Cs2PbCl2At2 in I4/mmm, (100) surface, 14.1 Å film | HSEsol | calculated bandgap: 2.98 eV
WYN$_3$ in No. 40, (1 0 0) facet, 5.6 Å film | GW (G0W0@r²SCAN) | calculated bandgap: 3.36 eV
Hf2Ta2C3 in C2/m, (001) surface, 5.3 Å film | GGA-PBEsol | calculated bandgap: 0.00 eV
rhombohedral C<sub>2</sub>MnO<sub>6</sub> in R-3, #148, sheet, 1 monolayer | PBEsol+DMFT | calculated bandgap: 2.69 eV
AuBa$_2$P in No. 160 | r²SCAN | calculated bandgap: 0.97 eV
Ga$_3$In$_3$PAs$_5$ in No. 146 | DFT-LDA (remark: doubtful) | calculated bandgap: 0.00 eV
ordered PbTe$_{0.5}$Se$_{0.5}$ in No. 51 | GGA-PBEsol | calculated bandgap: 0.00 eV; vs experimental value: PbTe0.5Se0.5 (alloy, Fm-3m): band gap = 0.3 eV (300 K, optical gap)
MoW$_2$ZrN$_2$ in No. 99, (1 1 0) facet, 8.5 Å film | optPBE-vdW | calculated bandgap: 0.00 eV
SiTe$_2$ (silicon ditelluride) in No. 14, isolated sheet, 1 layer | HSE06+D3 | calculated bandgap: 2.21 eV
GaZn$_3$Y$_2$La$_2$ in No. 160 | DFT-LDA | calculated bandgap: 0.00 eV
WHfSi$_2$C$_4$ in No. 156, (11$\bar{2}$0) facet, 8.0 Å film | r²SCAN | calculated bandgap: 0.21 eV
SnZnRhRu in No. 216, (1 1 0) facet, 8.7 Å film | HSE | calculated bandgap: 0.00 eV
Si$_2$CGe in No. 8, (0 1 0) facet, 6.6 Å film | GGA-PBEsol | calculated bandgap: 0.41 eV
ZrSeHI in No. 160, isolated sheet, 1 layer | HSE06+D3(BJ) | calculated bandgap: 2.58 eV
ordered YSn$_{0.75}$Si$_{1.25}$ in No. 5 | HISS | calculated bandgap: 0.00 eV
TiSe2 in R-3m | HISS+SOC | calculated bandgap: 0.00 eV; vs experimental value: TiSe2 (1T, normal (undistorted) phase, P-3m1): band gap = 0.08 eV (single crystal, ARPES)